{"formula": "Ta3N2S2", "sg": "P6_3/mmc", "xc": "r2SCAN+rVV10", "E_f [eV atom⁻¹]": -1.21}
{"formula": "Ba2PbZrO5", "sg": "Imm2", "xc": "hybrid DFT (HSE06)", "E_f [eV atom⁻¹]": -2.60}
{"formula": "Cr(SO4)F", "sg": "C2/c", "xc": "r2SCAN+U", "E_f [eV atom⁻¹]": -2.04}
{"formula": "Ca2MnGaO5", "sg": "Ima2", "xc": "DFT (r2SCAN)", "E_f [eV atom⁻¹]": -2.66}
{"formula": "ordered FrBaSb0.5As0.5", "sg": "Pmma", "xc": "DFT (r2SCAN)", "E_f [eV atom⁻¹]": -0.94}
{"formula": "CsAgCl4", "sg": "C2/c", "xc": "r2SCAN+rVV10", "E_f [eV atom⁻¹]": -1.16}
{"formula": "famatinite-type Cu3SbSe4", "xc": "DFT (r2SCAN)", "E_f [eV atom⁻¹]": -0.23, "experiment": "formation enthalpy = -178.6 kJ/mol (powder, 298 K, EMF)"}
{"formula": "Ta3Ir13", "sg": "P4/mmm", "xc": "DFT (PBE)", "E_f [eV atom⁻¹]": -0.48}